DFT results

r2SCAN predicts that SrCu2O2 (I41/amd, no. 141) (-1% uniaxial deformation along [001]) (remark: without LO-TO splitting) has a highest-frequency Γ mode without LO–TO splitting of 622 1/cm.

r2SCAN predicts that Ag5Sn (P2/m, no. 10) has a mean atomic volume of 18.3 Å³/atom.

LAK predicts that Pt2S2SeTe (Pm, no. 6) (+2.25% shear, axes [010] and [100]) has a density of states N(E) averaged over approximately EF ± 0.2 eV of 0.130 states/eV per atom.

PBEsol predicts that Sc3As2S (Immm, no. 71) (-1% equibiaxial strain in (100)) has a strain energy of 2.414 meV atom⁻¹ and an average in-plane stress (tensile positive) of -2.071 GPa.

PBEsol predicts that zinc oxide (remark: without LO-TO splitting) has a highest-frequency Γ mode without LO–TO splitting of 532 1/cm. Experimentally, ZnO (P63mc) has a highest zone-centre phonon of 551.7 cm⁻¹ (single crystal, 10 K, inelastic neutron scattering).

PBEsol predicts that Na3BiS4 (I-43m) has a softest optical mode frequency at q = 0 (negative if unstable) of 47.30 1/cm and an extraordinary minus ordinary refractive index of 0.000.

HSE06 gives InAlBP3 (Cm, no. 8) (with the lattice vectors of InAlBAs3) a theoretical bandgap of 1.41 eV.

r2SCAN predicts that W2SiP (P4mm, no. 99) has a basal-plane ρλ of 13.61 10⁻¹⁶ Ω m² and a ρλ figure of merit for c-axis transport of 13.50 10⁻¹⁶ Ω m².